First-principles data

yttrium orthoaluminate (YAlO3) [Pnma, no. 62]; B3LYP; theoretical minimum vertical gap between the valence and conduction bands 7.75 eV
rhodochrosite (manganese carbonate) [R-3c, no. 167]; PBE0, Reuss's bound, as under hydrostatic pressure; compression modulus 103 GPa; vs experiment: bulk modulus 107 GPa
B1 strontium sulfide; RPBE (remark: of the electrons alone, at long wavelengths); refractive index (RI) 2.11; birefringence 0.000; vs experiment: refractive index 2.107 (at 589 nm, 298 K)
orthorhombic copper germanate; DFT (PBE); unit-cell parameter a 9.247 Å; unit cell dimension b 2.986 Å; c 5.090 Å; vs experiment: a = 8.475, b = 2.943, c = 4.802 Å (on the paper's own axes)
NaH3Se2O6 [P21/c]; vdW-DF2; enthalpy of formation -1.06 eV per atom; vs experiment: formation enthalpy -1316.6 kJ/mol, or -1.1372 eV/atom (single crystal, 298.15 K, solution/reaction calorimetry)
CsTa3O12Se2 [P-3m1, no. 164], structure relaxed at the r²SCAN level; r2SCAN0; theoretical minimum vertical gap between the valence and conduction bands 5.26 eV
zinc aluminate spinel; B3LYP; maximum phonon frequency at Γ with the non-analytical term correction 824 1/cm
Hg3Cs2S4 [Ibam, no. 72]; r2SCAN meta-GGA; atomization energy per atom 2.35 eV per atom
Ir3Ge7-type molybdenum antimonide; PBE+D3; local spin moment on Mo 0.00 μB
Ti4AlN3 [P63/mmc, no. 194]; BEEF-vdW (remark: the same as without the splitting, since it is a metal in BEEF-vdW); maximum phonon frequency at Γ with the non-analytical term correction 591 1/cm
potassium tungstate (K2WO4) [C2/m, no. 12]; r2SCAN meta-GGA; enthalpy of formation -2.38 eV per atom; vs experiment: formation enthalpy -1510.3 kJ/mol
MnP-type cobalt monophosphide; HSE06 hybrid DFT; mean atomic volume 11.1 Å³/atom; vs experiment: volume 11.66 Å³/atom (diffraction)